Simulation summary

Calculations on MoW2O9 in Cmmm with r2SCAN yield a bulk modulus of 188 GPa.
Calculations on zinc-blende SiGe in F-43m with PBEsol yield a bulk modulus of 82 GPa.
Calculations on CsRbPdCl6 in F-43m with PBEsol yield a bulk modulus of 13 GPa.
With MACE-MPA-0 (machine-learned potential), we obtain for In6PNAs2Sb2 in P1 a bulk modulus of 55 GPa.
With PBE, we obtain for CdHg3Se2Te2 in Cmm2 a bulk modulus of 38 GPa.
Calculations on CsRbLu2Se4 in C2/m with PET-OMat-S (machine-learned potential) yield a bulk modulus of 36 GPa.
With MACE-MPA-0 (machine-learned potential), we obtain for Y2HfSiO7 in Cm a bulk modulus of 106 GPa.
With SevenNet-l3i5 (machine-learned potential), we obtain for In3GaSb4 in P-43m a bulk modulus of 35 GPa.
Calculations on W3AlMo2N6 in Cm with PET-OMat-S (machine-learned potential) yield a bulk modulus of 329 GPa.
Calculations on Ga4Al2As3P3 in P1 with MACE-MPA-0 (machine-learned potential) yield a bulk modulus of 81 GPa.
With PET-OMAD-S (machine-learned potential), we obtain for Mg2Zn3CdSSe5 in P3m1 a bulk modulus of 54 GPa.
Calculations on MgCdSSe in P3m1 with PBEsol yield a bulk modulus of 53 GPa.
Calculations on CsSrBrCl2 in P4mm with PBEsol yield a bulk modulus of 19 GPa.
With PBE+D3(BJ), we obtain for In3GaTeSe3 in Cm a bulk modulus of 27 GPa.
Calculations on RuMoIr2Si8 in P2/m with PET-OMAD-S (machine-learned potential) (remark: doubtful: it relaxed to a cell whose proportions differ from the given one's by over 8%) yield a bulk modulus of 129 GPa.
Calculations on Na2K2HCl3 in I4/mmm with PBEsol yield a bulk modulus of 21 GPa.
Calculations on zinc-blende HgSe in F-43m with PBE yield a bulk modulus of 43 GPa. When it is measured, the bulk modulus is 50 GPa.
Calculations on B4P3N in P-43m with SevenNet-l3i5 (machine-learned potential) yield a bulk modulus of 158 GPa.
Calculations on SnSi5 in P3m1 with PET-OMAD-S (machine-learned potential) yield a bulk modulus of 76 GPa.
Calculations on SnGeI4 in P2/m with rVV10 yield a bulk modulus of 19 GPa.
Calculations on AgGaOS in Pmm2 with PBE+D3(BJ) yield a bulk modulus of 84 GPa.
With r2SCAN, we obtain for CuAg3 in Pm-3m a bulk modulus of 115 GPa.
Calculations on InGa3Se3S in P3m1 with PET-MAD-S 1.6+D3(BJ) (machine-learned potential) yield a bulk modulus of 33 GPa.
With PET-OMat-S (machine-learned potential), we obtain for Co2Cu3 in Immm a bulk modulus of 161 GPa.
Calculations on Hg4Te3S in P-43m with PBEsol yield a bulk modulus of 45 GPa.
With PBEsol, we obtain for PtPd2Ni3Si3 in Amm2 a bulk modulus of 220 GPa.
Calculations on Cd6S3TeSe2 in P31m with PBE yield a bulk modulus of 46 GPa.
With LDA, we obtain for Y3BiCl12 in Im-3m a bulk modulus of 43 GPa.
Calculations on Sn3SiO8 in P2/m with MACE-MPA-0 (machine-learned potential) yield a bulk modulus of 196 GPa.
With BLYP+D4, we obtain for SrBiSbO6 in P312 a bulk modulus of 84 GPa.
Calculations on Mo2WO9 in Cmmm with MACE-MPA-0 (machine-learned potential) yield a bulk modulus of 153 GPa.
Calculations on RuCoIrNiSi8 in P2/m with PET-OMat-S (machine-learned potential) yield a bulk modulus of 160 GPa.